DFT results

| Compound | Space group | Case | Theory | Remark | Result | lab value |
|---|---|---|---|---|---|---|
| Zr4Al2CN | P-3m1 | neutral Zr vacancy (next to 3 C), 32-atom cell, from the pure elements | PET-OMAD-S (machine-learned potential) | - | E_form 5.38 eV | - |
| GeBi2Te4 | I-4m2 | - | LDA | - | V/N 32.1 Å³/atom | GeBi2Te4 (R-3m): volume = 29.61 Å³/atom (diffraction) |
| CuAl2-type Zr2Ni | - | (101) surface plane, t_film = 10.0 Å | rVV10 | - | workfunction 3.80 eV | - |
| Pb6SSe5 | P2/m | In substituting for Pb (site 2 of 4), 16.7% In | GGA-PBE | - | cell length a 7.540 angstrom; cell length b 4.324 angstrom; lattice parameter c 10.64 angstrom; mean dopant–neighbour distance over the 6 closest atoms 3.015 angstrom; change in average atomic volume -2.242 % | - |
| cubic AlAg3 | Pm-3m, no. 221 | - | GGA-PBE | - | V/N 17.1 Å³/atom | - |
| NaLiNb2O6 | R3 | N substituting for O (3-fold site), 1 in 24 | GGA-PBEsol | - | substitution energy E_sub 5.31 eV | - |
| rhombohedral ordered CdS0.6Se0.2Te0.2 | R3m, no. 160 | - | PET-OMat-S (machine-learned potential) | - | V/N 28.8 Å³/atom | - |
| WMoTe4 | P21/m | neutral Mo vacancy, 24-atom cell, from the pure elements | r²SCAN | doubtful: it includes the strain energy of another functional's geometry | E_form 2.18 eV | - |
| monoclinic scandia | - | - | SevenNet-0 (machine-learned potential) | - | E_f -3.52 eV atom⁻¹ | Sc2O3 (Ia-3): formation enthalpy = -1909.9 kJ/mol (298 K) |
| Ta3TiC4 | Pm-3m | - | r²SCAN | doubtful | electronic DOS in a window of about ±0.4 eV centered on the Fermi energy 0.323 states/eV per atom | - |
| face-centered cubic gold | - | H_i (q = 0), supercell size: 27 atoms, reference: pure elements | SevenNet-0 (machine-learned potential) | - | E_form 0.70 eV | - |
| B20 RuGe | P213 | - | LDA | doubtful: it includes the strain energy of another functional's geometry | E_f -0.27 eV atom⁻¹ | - |
| trigonal Sc2Ge2Se2S3 | P3m1, no. 156 | - | HSE | - | calculated electronic band gap 1.41 eV | - |
| 3C-silicon carbide | - | - | GGA-PBE | doubtful | mixing energy relative to C and Si in the Fd-3m structure -244.6 meV atom⁻¹ | - |
| tetragonal PbSrTi2O6 | P4/mmm, no. 123 | - | GGA-PBE | - | V/N 12.4 Å³/atom | - |
| monoclinic CrMoO6 | Pm, no. 6 | - | r2SCAN+rVV10 | doubtful | harmonic average of the effective mass of holes over crystal directions 2.260 m_e | - |
| Ca2CuO2Br2 | - | Te_Br in a sheet, 1-in-8 replacement | r2SCAN+SOC | doubtful | electronic DOS in a window of about ±0.4 eV centered on the Fermi energy 0.220 states/eV per atom | - |
| monoclinic SiGe2N4 | P21/m, no. 11 | - | GGA-PBE | - | cell length a 7.938 angstrom; cell length b 3.045 angstrom; lattice parameter c 7.970 angstrom | - |
| tetragonal ordered Al0.5In0.5P | P-4m2, no. 115 | - | SevenNet-0 (machine-learned potential) | - | ΘD (elastic) 340.7 K | - |
| AlCu | P-6m2 | (11-20) surface, 8.4 Å film | GGA-PBE | - | surface energy 1.09 J/m^2 | - |
| HfZrCrN3 | P3m1 | neutral Cr vacancy, 24-atom cell, from the pure elements | LDA | doubtful: it includes the strain energy of another functional's geometry | E_form 0.95 eV | - |
| tetragonal Fe2Si (diiron silicide) | I4/mmm, no. 139 | (001) surface plane, t_film = 13.2 Å | GGA-PBEsol | - | workfunction 4.64 eV | - |
| VPtSi | - | (110) surface slab, thickness t ≈ 8 Å (ordered-cell indices) | RPBE | - | workfunction 4.41 eV | - |
| Sr3Ca3Au2ZnHg | Amm2 | - | GGA-PBEsol | - | mass per unit volume 5.779 g/cm3; mean nearest-neighbour (NN) spacing 3.141 angstrom; cell length a 4.345 angstrom; cell length b 11.75 angstrom; lattice parameter c 11.74 angstrom; average distance between Hg and its 9 nearest neighbours 3.280 angstrom | - |